Calculated properties

When trigonal La3O6Y [P3m1, trigonal] is calculated with HSE, the calculated band gap is 5.40 eV.
When GaN [P63/mmc] is calculated with revPBE0, the calculated band gap is 3.43 eV. Experiment gives GaN (2H, P63mc) a band gap of 3.39 eV (300 K).
When rhombohedral AgCl3Mg [R-3, rhombohedral] is calculated with LDA (VWN), the calculated band gap is 2.66 eV.
When tetragonal Cd2HgMgSe4 [I-42m, tetragonal] (-2.4% isotropic strain within the (001) plane) is calculated with DD-r2SCANH, the calculated band gap is 1.90 eV.
When monoclinic BiSSb3Te5 [Pm, monoclinic] ([001] axis strained uniaxially by +1.2%) is calculated with r2SCAN+D3(BJ), the calculated band gap is 0.43 eV.
We ran GGA-PBEsol on CSZr2 MAX phase [P63/mmc, hexagonal] ((10-10)-plane biaxial strain: +3%, cell clamped out of plane) and found that its calculated band gap is 0.00 eV. Experiment gives unstrained CSZr2 (211 MAX phase, hexagonal, P63/mmc) a band gap of 0 eV (metallic, no gap).
We ran HSE12 on orthorhombic AuLi [Pmma, orthorhombic] and found that its calculated band gap is 0.00 eV.
We ran LAK on orthorhombic O6PbSnTi2 [Amm2, orthorhombic] and found that its calculated band gap is 1.68 eV.
When tetragonal CaP2PdRh [I-4m2, tetragonal] (in the CaPdNiP2 lattice) is calculated with GGA-PBEsol, the calculated band gap is 0.00 eV.
When Hf2PtNiGe2 [R3m] (on the lattice of Ti2PtNiGe2) is calculated with CAM-B3LYP, the calculated band gap is 3.49 eV.
We ran r²SCAN on tetragonal Ga5PdSc [P4/mmm, tetragonal] and found that its calculated band gap is 0.00 eV.
When orthorhombic CMo2N2Nb [Amm2, orthorhombic] is calculated with GGA-PBEsol, the calculated band gap is 0.00 eV.
When monoclinic Au2GeLa2Mg2Si3 [C2, monoclinic] is calculated with HISS, the calculated band gap is 0.00 eV.
We ran HSE06+D3 on monoclinic S4TeZr [P2/m, monoclinic] and found that its calculated band gap is 1.51 eV.
When tetragonal F4O3SeY4 [I4mm, tetragonal] is calculated with CAM-B3LYP, the calculated band gap is 6.10 eV.
When monoclinic SSe7Zr4 [Cm, monoclinic] is calculated with HSE06+D3(BJ), the calculated band gap is 0.81 eV.
When monoclinic B6Ni5Pt [Cm, monoclinic] is calculated with HISS, the calculated band gap is 0.00 eV.
When tetragonal Ca2O4V [I4/mmm, tetragonal] is calculated with LDA, the calculated band gap is 0.00 eV.
We ran HSEsol on rhombohedral CsHS [R3m, rhombohedral] and found that its calculated band gap is 4.09 eV.
We ran HSE on monoclinic H2Na2S [C2/c, monoclinic] and found that its calculated band gap is 4.74 eV.
We ran HISS on Ga2O3 [Pnma] (on the lattice of Sc2O3) (remark: doubtful: the cells may differ in a second way, such as a distortion that only some of them made, so their differences needn't come from the stated change) and found that its calculated band gap is 3.68 eV. As measured, unstrained Ga2O3 (beta, monoclinic, C2/m) has a band gap of 4.85 eV.
We ran HSE on orthorhombic GaLaSe2 [Pmn21, orthorhombic] and found that its calculated band gap is 2.19 eV.
We ran r²SCAN on monoclinic Ba2SnTe3 [C2/m, monoclinic] and found that its calculated band gap is 1.67 eV.
When beta-MoB2 [R-3m] (at 10 GPa) is calculated with HSE12s, the calculated band gap is 0.00 eV. As measured, MoB2 (hexagonal, P6/mmm) at ambient pressure has a band gap of 0 eV (metallic, no gap).
When CHf2In MAX phase (P = 4 GPa) is calculated with MS0, the calculated band gap is 0.00 eV. In experiments on CHf2In (211 MAX phase, P63/mmc) at ambient pressure, the band gap is 0 eV (a metal, no gap).
We ran PBEsol+D3(BJ) on orthorhombic CuP3Si2 [Imm2, orthorhombic] and found that its calculated band gap is 0.00 eV.
When IrSb2 [Fm-3m] is calculated with LDA, the calculated band gap is 0.00 eV. In the lab, IrSb2 (P21/c) shows a band gap of 0.98 eV (polycrystal, from high-temperature transport measurements).
We ran HSE on ZnAgGaSe2S [P1] and found that its calculated band gap is 1.43 eV.
When tetragonal CaF4Hg [P4/mmm, tetragonal] is calculated with mBEEF, the calculated band gap is 2.99 eV.
When monoclinic PbSe2Zn [Cm, monoclinic] is calculated with HSE, the calculated band gap is 1.56 eV.
We ran TM on tetragonal Ag5Rh [P4/mmm, tetragonal] and found that its calculated band gap is 0.00 eV.
We ran r2SCAN0 on full-Heusler AuBiSr2 (in the Sr2AuSb lattice) and found that its calculated band gap is 1.33 eV.